First-principles data

Zr3Nb2WN6 (Cmmm) (on the lattice of Ti3Nb2WN6) was studied in r²SCAN, where its DOS within ~0.4 eV of E$_F$ equals 0.381 states/eV per atom.
Within r²SCAN, TiMo2TaS8 (Pmm2) is found to have a DOS within ~0.4 eV of E$_F$ of 0.443 states/eV per atom.
Within LAK, Nb6WC2N5 (P3m1) (+1.5% biaxial strain in the (0001) plane) is found to have a DOS within ~0.4 eV of E$_F$ of 0.283 states/eV per atom.
Cr2As (P4/nmm) (+2% biaxial strain in the (001) plane, other dimensions held) was studied in LDA, where its DOS within ~0.4 eV of E$_F$ equals 1.077 states/eV per atom, its max. atomic spin moment m$_s$ equals 1.181 μ_B, its E$_{strained}$ − E$_{unstrained}$ equals 13.27 meV atom⁻¹ and its average in-plane stress (σ$_{xx}$ + σ$_{yy}$)/2 (tensile > 0) equals 7.940 GPa. Experiment gives unstrained Cr2As (P4/nmm) an ordered moment of 0.4 μB (for Cr, neutron diffraction).
NbWRu2O8 (P2/m) was studied in GGA-PBE, where its DOS within ~0.4 eV of E$_F$ equals 0.579 states/eV per atom.
Within GGA-PBEsol, V$_5$P$_4$Br$_4$ (Cm, No. 8) is found to have a DOS within ~0.4 eV of E$_F$ of 0.598 states/eV per atom.
Ti$_4$PtNi$_3$Si$_4$ (Pm, No. 6) (+2.4% biaxial strain in the (001) plane) was studied in vdW-DF-cx (remark: doubtful: the average over energy may be far from the value at the Fermi level itself, and can even change the other way), where its DOS within ~0.4 eV of E$_F$ equals 0.560 states/eV per atom.
MgSb$_2$ (P2$_1$/m, No. 11) was studied in LAK, where its DOS within ~0.4 eV of E$_F$ equals 0.320 states/eV per atom.
Ru$_3$MnO$_8$ (C2/m, No. 12) (-1.5% biaxial strain in the (001) plane) was studied in GGA-PBE, where its DOS within ~0.4 eV of E$_F$ equals 0.616 states/eV per atom, its near-E$_F$ spin polarization equals 9.45 %, its max. atomic spin moment m$_s$ equals 2.240 μ_B, its E$_{strained}$ − E$_{unstrained}$ equals 3.959 meV atom⁻¹ and its average in-plane stress (σ$_{xx}$ + σ$_{yy}$)/2 (tensile > 0) equals -3.781 GPa.
Within optB88-vdW, La2IrIn8 (P4/mmm) (+2.4% biaxial strain in the (001) plane) is found to have a DOS within ~0.4 eV of E$_F$ of 0.475 states/eV per atom, an E$_{strained}$ − E$_{unstrained}$ of 10.20 meV atom⁻¹ and an average in-plane stress (σ$_{xx}$ + σ$_{yy}$)/2 (tensile > 0) of 2.454 GPa.
Within r²SCAN, ZrMn$_4$Al$_8$ (I4/mmm, No. 139) (at 2 GPa) is found to have a DOS within ~0.4 eV of E$_F$ of 0.522 states/eV per atom.
Within GGA-PBEsol, D024 HfPd$_3$ (P6$_3$/mmc, No. 194) is found to have a DOS within ~0.4 eV of E$_F$ of 0.147 states/eV per atom.
InB$_7$N$_8$ (Pmm2, No. 25) was studied in LDA, where its DOS within ~0.4 eV of E$_F$ equals 0.042 states/eV per atom.
Within BLYP, L10 PtMn is found to have a DOS within ~0.4 eV of E$_F$ of 0.559 states/eV per atom and a max. atomic spin moment m$_s$ of 3.567 μ_B. When it is measured, the ordered moment is 4.3 μB (for Mn, atomically ordered).
MoSiO$_4$ (Cmmm, No. 65) (on the lattice of MoGeO4) was studied in GGA-PBE, where its DOS within ~0.4 eV of E$_F$ equals 0.299 states/eV per atom and its max. atomic spin moment m$_s$ equals 1.086 μ_B.
Within GGA-PBE, Hf$_3$CN$_2$ (P2/m, No. 10) (+3% biaxial strain in the (100) plane) is found to have a DOS within ~0.4 eV of E$_F$ of 0.270 states/eV per atom.
W$_5$Mo$_2$C$_7$ (Cm, No. 8) (+2.4% uniaxial strain along [001]) was studied in GGA-PBE, where its DOS within ~0.4 eV of E$_F$ equals 0.180 states/eV per atom, its E$_{strained}$ − E$_{unstrained}$ equals 11.53 meV atom⁻¹ and its uniaxial stress (tension positive) equals 14.45 GPa.
BaScIr$_6$Si$_4$ (P6/mmm, No. 191) was studied in r²SCAN (remark: doubtful), where its DOS within ~0.4 eV of E$_F$ equals 0.314 states/eV per atom.
Within revTPSS, Zr$_3$WGe$_3$Si$_5$ (P2, No. 3) (+4.5% shear strain between [010] and [100]) is found to have a DOS within ~0.4 eV of E$_F$ of 0.285 states/eV per atom.
Within TPSS, Ti$_2$NbN$_3$ (Immm, No. 71) is found to have a DOS within ~0.4 eV of E$_F$ of 0.427 states/eV per atom.
ferberite (iron tungstate) (spins alternating (001) planes) was studied in GGA-PBE (remark: doubtful), where its DOS within ~0.4 eV of E$_F$ equals 0.528 states/eV per atom.
V2Mo2S5Se3 (P3m1) (on the lattice of W2Mo2S5Se3) was studied in PBE+D3(BJ), where its DOS within ~0.4 eV of E$_F$ equals 0.275 states/eV per atom, its near-E$_F$ spin polarization equals -11.24 % and its max. atomic spin moment m$_s$ equals 0.767 μ_B.
Within r²SCAN, TiMoN$_2$ (P-6, No. 174) (remark: doubtful) is found to have a DOS within ~0.4 eV of E$_F$ of 0.208 states/eV per atom.
MnCoNi$_2$ (Pmmm, No. 47) (-4.5% uniaxial strain along [001], other dimensions held) was studied in WC, where its DOS within ~0.4 eV of E$_F$ equals 1.304 states/eV per atom and its max. atomic spin moment m$_s$ equals 2.740 μ_B.